Computed values

## Sc₄Al₂O (I4/mmm, No. 139)
r²SCAN results
volume: 19.4 Å^3/atom

## UGe₃ (C2/m, No. 12)
r²SCAN results
volume: 20.1 Å^3/atom
experiment: UGe3 (Pm-3m): volume 18.60 Å³/atom (diffraction)

## weberite-type Ho₃TaO₇
HSE06 results
volume: 13.1 Å^3/atom

## ordered chalcopyrite ZnSnP₂
r²SCAN results
volume: 22.6 Å^3/atom

## ZrNi₃Si₂ (C2/m, No. 12)
r²SCAN results
volume: 13.0 Å^3/atom

## Cd₃Te₂Se (Cc, No. 9)
r2SCAN+rVV10 results
volume: 32.4 Å^3/atom

## sodalite-type Ca₄Al₆O₁₃
HSE06 results
volume: 14.8 Å^3/atom
experiment: volume 15.12 Å³/atom (diffraction)

## Ag8CoSn3Te4S8 (Fmm2)
r2SCANh results
volume: 26.3 Å^3/atom

## Th₅C₄F (I4/m, No. 87), no spin
r²SCAN results
volume: 19.1 Å^3/atom

## Ag₃Hg₂In₃Te₈ (P4̄, No. 81)
r2SCAN+rVV10 results
volume: 33.8 Å^3/atom

## MgCoSi₂ (Cmcm, No. 63)
r²SCAN results
volume: 14.6 Å^3/atom

## CuBS2 (I-42d)
PBEsol results
volume: 13.8 Å^3/atom

## Ga₄PbSb₂Te (I4̄2m, No. 121)
HSE06+D3 results
volume: 28.6 Å^3/atom

## Ba₅O₄ (I4/m, No. 87)
r²SCAN results
volume: 24.3 Å^3/atom

## Pd₈InSb₂ (C2/m, No. 12)
r²SCAN results
volume: 16.7 Å^3/atom

## Ti₂SnO₆ (Pnnm, No. 58)
r²SCAN results
volume: 11.0 Å^3/atom